First-principles data

Task: estimate the DFT-r2SCAN result for B2Co5Ga [Immm].
Answer: magnetic moment per atom 0.8 μB per atom

Q: What does DFT-r2SCAN give for the (11-1) surface of Sc6Mn3Ni6RuGa2 [C2/m]?
A: The specific surface energy is 1.9 J/m2.

Q: What does DFT-r2SCAN give for Mg3MoN4 [C2/m]?
A: The density is 3.89 g/cc, the decomposition energy ΔE_d (compound minus competing phases) is 238 meV atom⁻¹ and the cohesion energy is 4.50 eV per atom.

Task: estimate the DFT-r2SCAN result for beta-BMn.
Answer: magnetic moment per atom 1.0 μB per atom
When it is measured, the saturation moment per atom is 0.9153 μB (polycrystal, 96.2% dense, 5 K, SQUID magnetometry).

Q: What does r²SCAN+rVV10 give for BiCuSb2 [P-3]?
A: The volume per atom is 27 Å^3/atom.

Task: estimate the r²SCAN+rVV10 result for Al2CaTe4 [P4/nbm].
Answer: shear elastic modulus 17 GPa and Young's modulus E 43 GPa

Task: estimate the DFT-r2SCAN result for HP-Bi2O3 [P31c].
Answer: magnetic moment per atom 0.0 μB per atom

Q: What does r²SCAN+U give for F4FePd [Cmmm]?
A: The density is 5.03 g/cc and the decomposition energy ΔE_d (compound minus competing phases) is 143 meV atom⁻¹.

Q: What does DFT-HSE06 give for Al2La2O9SrV [I4/mmm]?
A: The Young's modulus calculated with HSE06 is 327 GPa, the shear modulus (HSE06) is 132 GPa and the incompressibility is 206 GPa.

Q: What does r²SCAN+U give for Mg2CrRuO6 [R3]?
A: The K_0 is 197 GPa.

Task: estimate the the RPA on the volume (on r²SCAN's orbitals) result for Li4O5Se [C2/c].
Answer: equilibrium volume V_0 within the random phase approximation (RPA) 9.55 Å^3/atom

Q: What does r²SCAN+U give for O3ThV [Pnma]?
A: The magnetic moment per atom is 0.0 μB per atom.

Q: What does DFT-r2SCAN give for YNiZn4 [P-6m2]?
A: The volume per atom is 16 Å^3/atom.

Q: What does PBEsol+DMFT at 600 K with U = 5.9 eV and a fixed double counting give for Co5MgNi4Y2 [R3m] (u: 5.9, double counting: fixed, bands: pbesol, kelvin: 600)?
A: The magnetic-ion contribution to the states at the poorer edge of the DMFT gap (0 if there is no gap or a wide band sets it) is 0.00 %.

Task: estimate the DFT-r2SCAN result for melilite-type MgO7Si2Sr2.
Answer: density 3.68 g/cc, decomposition energy ΔE_d (compound minus competing phases) -18 meV atom⁻¹ and cohesion energy 6.12 eV per atom

Q: What does G0W0 from HSE06 give for Fe3Mo5O12 [P1] (start: HSE06)?
A: The E_g (G0W0/HSE06) is 1.53 eV, the minimum spin-conserving direct band gap (HSE06+G0W0) is 1.53 eV, the energy separation between spin-up and spin-down conduction band minima from one-shot GW on HSE06 is 1.10 eV and the VBM exchange splitting ΔE_ex (G₀W₀/HSE06) is 0.55 eV.

Task: estimate the r²SCAN+rVV10 result for O5Sc2Sr2 [P21/c].
Answer: formation energy from the elements -3.5 eV per atom

Q: What does DFT-r2SCAN give for the (100) surface of Fe2MnAl [I4/mmm]?
A: The work function Φ is 4.2 eV.

Q: What does DFT-r2SCAN give for CaFeMo [Pmmn]?
A: The formation energy from the elements is 0.1 eV per atom.

Task: estimate the r²SCAN+U result for Cu2Mg3MnO16V4 [C2/m].
Answer: volume per atom 11 Å^3/atom

Task: estimate the r²SCAN+U result for Lu3Cu2FeO7 [P3m1].
Answer: formation energy from the elements -2.7 eV per atom

Q: What does DFT-PBEsol give for Al2CoCr [P4/mmm]?
A: The density is 5.51 g/cc, the decomposition energy ΔE_d (compound minus competing phases) is 111 meV atom⁻¹ and the total DOS at the Fermi energy is 0.59 per eV per atom.

Q: What does r²SCAN+U give for Ga3O6Ti [C2]?
A: The magnetic moment per atom is 0.0 μB per atom.

Q: What does DFT-r2SCAN give for O4Ru [C2/c] (no spin)?
A: The calculated E_g^dir is 2.80 eV.